First-principles data

formula	symmetry	case	theory	remark	cell volume per atom [Å³/atom]	measured
SnGaFe₆	P6̄m2, no. 187	-	SevenNet-l3i5 (machine-learned potential)	-	13.1	-
ordered GeS₀.₅Se₀.₅	Pmc2₁, no. 26	+1.5% (001) biaxial strain	DFT-LDA	-	21.3	-
ordered Ba₀.₅Sr₀.₅Hf₀.₅Ti₀.₅O₃	F4̄3m, no. 216	-1.5% (001) biaxial strain	WC	-	12.9	-
Ta3NbO10	Pm	-3.6% biaxial strain in the (001) plane	PET-OMAD-S (machine-learned potential)	-	13.3	-
KCsSiF₆	F4̄3m, no. 216	uniaxial [110] strain of -0.75%	DFT (PBEsol)	-	17.3	-
PtNi₂Fe₅	Pm, no. 6	under 6 GPa pressure	MACE-MPA-0 (machine-learned potential)	-	11.9	-
SnPb₃	C2/m, no. 12	-	PET-OMAD-S (machine-learned potential)	doubtful	29.1	-
KSbSe₂	P2/c, no. 13	-1.5% (100) biaxial strain	DFT (PBE)	-	34.0	unstrained KSbSe2 (P-1): volume = 30.48 Å³/atom (diffraction)
t-hafnium oxide	-	+1.5% (001) biaxial strain	DFT (PBE)	-	11.5	unstrained HfO2 (P21/c): volume = 11.53 Å³/atom (diffraction)
8H-ZnS	P63mc	-	DFT (PBE)	-	20.1	volume = 19.71 Å³/atom (8-layer polytype, diffraction)
Mn₃V₃C	Fd3̄m, no. 227	-	DFT (PBE)	-	11.3	-
ZnWO₄ (zinc tungstate)	C2/c, no. 15	-	DFT-LDA	-	10.9	ZnWO4 (P2/c): volume = 11.07 Å³/atom (293 K, diffraction)
Sn4S5SeTe2	Cm	+1.5% biaxial strain in the (010) plane	DFT (PBEsol)	-	26.3	-
A15 V3Pb	Pm-3n	-	AM05	-	15.2	volume = 15.04 Å³/atom (diffraction)
Hf₂ScKO₆	Amm2, no. 38	-	RPBE	-	14.4	-
TiAl (titanium aluminide)	P6̄m2, no. 187	-	DFT (PBE)	-	16.7	-